compound	space group	theory	mean atomic volume [Å^3/atom]	lab value
beta-NiB₄O₇	-	r2SCAN+U	7.5	-
Ti₅Al₂Sn	I4/mmm, tetragonal	r²SCAN	17.0	-
K2NiF4-type Sr₂FeO₄	-	r²SCAN	13.0	-
HgIn2Se4	I-4	r2SCAN+rVV10	28.6	volume = 28.00 Å³/atom (diffraction)